Calculated properties

In the lab, unstrained WP (Pnma) shows a volume of 14.39 Å³/atom (diffraction). Calculations on MnP-type WP [Pnma] (-0.75% uniaxial strain along [010]) with PBEsol yield a volume of 14.2 Å³ per atom.

With SCAN, we obtain for tetragonal Al₂GeS [I4̄2d] (at 4 GPa) a volume of 20.8 Å³ per atom.

Calculations on tetragonal SrNiRuSn₂ [P4/nmm] with PET-OMat-S (machine-learned potential) yield a volume of 22.2 Å³ per atom.

Calculations on cubic TiCoBi [F4̄3m] with LDA yield a volume of 17.0 Å³ per atom.

With r2SCAN, we obtain for rhombohedral In₃BP₄ [R3̄m] (at 6 GPa) a volume of 17.0 Å³ per atom.

Measurements on unstrained SiO2 (P3121) find a volume of 12.62 Å³/atom (diffraction). Calculations on SiO2 [P6322] (-2.4% uniaxial strain along [0001]) with rigid-ion Morse (force field) (remark: doubtful) yield a volume of 16.8 Å³ per atom.

With MACE-MPA-0 (machine-learned potential), we obtain for rhombohedral Ca₃SO₆ [R3̄] a volume of 11.6 Å³ per atom.

With MS1, we obtain for tetragonal Au₂AgIn [I4/mmm] a volume of 17.8 Å³ per atom.

As measured, unstrained MgTe (P63mc) has a volume of 32.42 Å³/atom (diffraction). With PET-OMat-S+D3(BJ) (machine-learned potential), we obtain for wurtzite MgTe [P63mc] (-3% uniaxial strain along [11-20]) a volume of 32.7 Å³ per atom.

With rev-vdW-DF2, we obtain for trigonal TiSn₃S₈ [P3m1] (+1% uniaxial strain along [1-100]) a volume of 22.4 Å³ per atom.

Calculations on hexagonal Cu₆Ga₂BiSb [P6̄m2] with PBEsol yield a volume of 16.5 Å³ per atom.

Measurements on C3H7NO2 (P-1) find a volume of 9.91 Å³/atom (diffraction). Calculations on triclinic C₃H₇NO₂ [P1̄] with r²SCAN+D3(BJ) yield a volume of 8.9 Å³ per atom.

With r2SCAN, we obtain for tetragonal CrAlF₆ [P4/mmm] (P4/mmm order with 33% unlike pairs) a volume of 12.8 Å³ per atom.

With mBEEF, we obtain for V5Cr3 [P4/mmm] a volume of 12.2 Å³ per atom.

With PET-OMat-S (machine-learned potential), we obtain for Al6PSb5 [Pmmm] (at 1.5 GPa) a volume of 20.8 Å³ per atom.

Calculations on tetragonal LuMn₂Sn₂ [I4/mmm] with PBEsol (remark: not the ground state) yield a volume of 19.3 Å³ per atom.

With MACE-MPA-0 (machine-learned potential), we obtain for tetragonal FePt₂Ni [P4/mmm] a volume of 13.8 Å³ per atom.

With PBEsol, we obtain for monoclinic CrIr₂Te₄ [C2/m] a volume of 22.3 Å³ per atom.

Calculations on trigonal In₇GaTe₃Se₅ [P3m1] with r²SCAN+D3(BJ) yield a volume of 31.3 Å³ per atom.

With PBEsol, we obtain for tetragonal CaPtGa₆ [P4/mmm] a volume of 18.8 Å³ per atom.

Calculations on orthorhombic Cu₂CrGeSe₄ [Pmn2₁] with r2SCAN yield a volume of 22.2 Å³ per atom.

With r2SCAN, we obtain for Mg2SSe [P3m1] a volume of 24.3 Å³ per atom.

With EAM (force field), we obtain for rhombohedral CoNi₃Pd₄ [R3m] a volume of 13.2 Å³ per atom.

With r2SCAN, we obtain for orthorhombic La₂CoIr₃B₄C₂ [C222] a volume of 12.8 Å³ per atom.

Experimentally, C10H6O6 (C2/c) at ambient pressure has a volume of 10.47 Å³/atom (296 K, diffraction). With PET-OMAD-S+D3(BJ) (machine-learned potential), we obtain for monoclinic C₁₀H₆O₆ [C2/c] (at 4.5 GPa) a volume of 8.1 Å³ per atom.

With mBEEF, we obtain for orthorhombic Ti₂MoAl₃ [Cmmm] a volume of 15.4 Å³ per atom.

Calculations on monoclinic Hf₂N₂O [C2/m] (-1% biaxial strain in the (001) plane) with PBEsol yield a volume of 11.4 Å³ per atom.

With r2SCAN, we obtain for orthorhombic InGa₃PSb₃ [Amm2] (-1.5% biaxial strain in the (100) plane) a volume of 27.4 Å³ per atom.

With BEEF-vdW, we obtain for tetragonal VCrPt₆ [P4/mmm] (+0.75% biaxial strain in the (001) plane) a volume of 15.4 Å³ per atom.

With HSE06, we obtain for monoclinic Ga₆AlN₂As₅ [Cm] (-2.4% uniaxial strain along [010]) a volume of 18.6 Å³ per atom.

Calculations on Sc3As2Te [P-3m1] with r2SCAN yield a volume of 22.2 Å³ per atom.

Calculations on rhombohedral Ag₄BaAs₂ [R3̄m] with r2SCAN yield a volume of 22.2 Å³ per atom.